HSE06 hybrid DFT predicts that CaNiO3 [I4/mcm] has a near-Fermi-level density of states (DOS, window half-width ≈ 0.2 eV) of 0.179 states/eV per atom and a largest atomic spin magnetic moment of 0.802 Bohr magnetons.

DFT (PBEsol) predicts that Hf5NbIn2 [C2/m] (remark: doubtful: it relaxed to a cell whose proportions differ from the given one's by over 8%) has a near-Fermi-level density of states (DOS, window half-width ≈ 0.4 eV) of 0.917 states/eV per atom.

DFT-LDA predicts that the (11-20) facet of MgCd3ZnTe5 [R3m] (film 9.0 angstroms in thickness) (remark: doubtful: it includes the strain energy of another functional's geometry) has a surface energy σ of 0.4 J m⁻².

DFT (PBEsol) gives TiCo6Sn6 [P6/mmm] a bulk modulus of 156 GPa.

HSE06 hybrid DFT predicts that a neutral fluorine interstitial in ZnSnO3 [R32] (periodic cell with 40 atoms) has a theoretical largest eigenvalue gap in the neighborhood of the Fermi level of 2.678 eV, a theoretical ε(lowest unoccupied) − ε(highest occupied) of 0.000 eV, a net spin magnetisation per cell of 1 Bohr magnetons and a largest atomic spin magnetic moment of 0.098 Bohr magnetons. Experimentally, undoped ZnSnO3 (R-3) has a band gap of 3.7 eV (powder, optical absorption).

HSE06 hybrid DFT gives the (110) facet of Fe2CoPtNi2 [P4mm] (film 3.6 angstroms in thickness) a near-Fermi-level density of states (DOS, window half-width ≈ 0.2 eV) of 0.267 states/eV per atom, a spin polarization near E_F of -21.21 % and a largest atomic spin magnetic moment of 3.299 Bohr magnetons.

DFT-LDA predicts that the (100) facet of Mg5Sb [Cmmm] (film 6.6 angstroms in thickness) has a WF of 3.5 eV.

HSE06+D3 gives an atomically thin sheet of InGaS2Se [Cmc21] (1L) an IP of 7.2 eV.

r2SCAN meta-GGA predicts that the (110) facet of Ti2Mo2Ru [I4/mmm] (film 6.5 angstroms in thickness) has a near-Fermi-level density of states (DOS, window half-width ≈ 0.2 eV) of 0.809 states/eV per atom.

EAM (force field) predicts that NiAl2 [C2/m] has a volume per atom of 13 A^3/atom.

HSE06 hybrid DFT gives a neutral vacancy on the oxygen sublattice (site 4 of 8) in MgAl10O16 [R3m] (27-site supercell, all Δμ = 0 relative to the elemental phases) (remark: doubtful: it includes the strain energy of another functional's geometry) a formation energy E_f of 6.9 eV.

r2SCAN+D3(BJ)-ATM predicts that a neutral V vacancy in Mg3VRh4 [P4/mmm] (32-atom cell) has a near-Fermi-level density of states (DOS, window half-width ≈ 0.4 eV) of 0.520 states/eV per atom, a net spin magnetisation per cell of 0.000 Bohr magnetons and a largest atomic spin magnetic moment of 0.000 Bohr magnetons.

DFT (PBEsol) predicts that a gallium-for-vanadium substitution in InVO4 [Cmcm] (1 out of 6) has a ΔE_sub of 6.9 eV.

r2SCAN meta-GGA predicts that a neutral vacancy on the hafnium sublattice in HfVCo4 [F-43m] (24-site supercell, all Δμ = 0 relative to the elemental phases) (remark: doubtful) has a formation energy E_f of 3.6 eV.

r2SCAN meta-GGA predicts that a gallium-for-zinc substitution (site 1 of 2) in Cd2Zn3Se5 [I-4m2] (1 out of 9) has a theoretical largest eigenvalue gap in the neighborhood of the Fermi level of 1.181 eV and a theoretical ε(lowest unoccupied) − ε(highest occupied) of 0.000 eV.

r2SCAN meta-GGA predicts that a neutral Cu vacancy (4-fold site) in covellite CuS [P63/mmc] (36-atom cell, S-rich) has a formation energy E_f of 0.2 eV.

vdW-DF-C09 predicts that the (10-10) surface of BaHfS3 [R-3c] (8.1 Å film) has a theoretical band gap of 1.8 eV.

HISS gives the (010) facet of Ni3AgSn2Bi [Cm] (film 6.3 angstroms in thickness) (remark: doubtful: it includes the strain energy of another functional's geometry) a surface energy σ of 1.0 J m⁻².

r2SCAN+SOC gives Pd2B [Pnnm] a near-Fermi-level density of states (DOS, window half-width ≈ 0.4 eV) of 0.251 states/eV per atom.

DFT (PBEsol) gives Sn substituting for Ga in Al3GaSb3As [R3m] (1 in 4) a theoretical ε(lowest unoccupied) − ε(highest occupied) of 0.000 eV.

r2SCAN meta-GGA predicts that a hafnium-for-scandium substitution in ScNi2 [Fd-3m] (1 out of 8) has an a-axis length of 6.853 Å, a ⟨d⟩ from the doped site to its 16 NNs of 2.863 Å and a volume change per atom of -0.051 %.

HSE06 hybrid DFT predicts that the (100) surface of RbAg2Cl3 [Immm] (8.5 Å film) has an electron affinity of 3.0 eV.

r2SCAN meta-GGA gives the (10-10) facet of Rb2NaRhCl6 [P-3m1] (film 12.0 angstroms in thickness) an IP of 5.6 eV.

vdW-DF3-opt1 gives a neutral H interstitial in BaSrMgPd [R3m] (28-atom cell, from the pure elements) (remark: doubtful: it includes the strain energy of another functional's geometry) a formation energy E_f of -0.6 eV.